Simulation summary

At the DFT (r2SCAN) level, N5Nb3Ta2 (R-3m) (at 5 GPa) shows a volume of 10.6 Å³/atom.
According to PET-OMat-S (machine-learned potential), MoN2Zr (P-6m2) (at 2.5 GPa) has a volume of 10.8 Å³/atom.
At the EAM (force field) level, CoFe3Ni8 (P2/m) (+2.25% uniaxial strain along [001]) shows a volume of 11.2 Å³/atom.
According to PET-OMat-S (machine-learned potential), mu-Co7Nb6 (+2% biaxial strain in the (0001) plane) has a volume of 14.1 Å³/atom.
According to DFT (PBE), Si4Ge3 (C2/m) has a volume of 19.9 Å³/atom.
According to DFT (PBEsol), CaYb (Pmmn) has a volume of 38.9 Å³/atom.
At the Tersoff (force field) level, Ge2Si (P3m1) shows a volume of 21.7 Å³/atom.
At the DFT (PBE) level, hexagonal CrTe (remark: not the ground state) shows a volume of 22.3 Å³/atom. As measured, CrTe (P63/mmc) has a volume of 21.31 Å³/atom (diffraction).
According to WC, Hg4S3Se (R-3m) (at 1.5 GPa) has a volume of 20.2 Å³/atom.
According to CHGNet 0.3.0 (machine-learned potential), Hg4Se5Zn (R3m) (-0.5% biaxial strain in the (0001) plane) has a volume of 29.2 Å³/atom.
At the EAM (force field) level, Ni3Cu4 (I4/mmm) (at 4 GPa) shows a volume of 11.3 Å³/atom.
At the DFT (PBEsol) level, CdMg4S5 (R3m) shows a volume of 23.0 Å³/atom.
According to SevenNet-0+D3(BJ) (machine-learned potential), GeMgO6Ti2 (R3) (+1.5% biaxial strain in the (11-20) plane) has a volume of 11.3 Å³/atom.
According to PET-OMat-S (machine-learned potential), Au2ClI (R-3m) has a volume of 24.6 Å³/atom.
According to DFT (PBEsol), CdCrSe2 (R3m) has a volume of 25.6 Å³/atom.
According to DFT (PBE), CdCu2O3 (Cm) has a volume of 13.0 Å³/atom.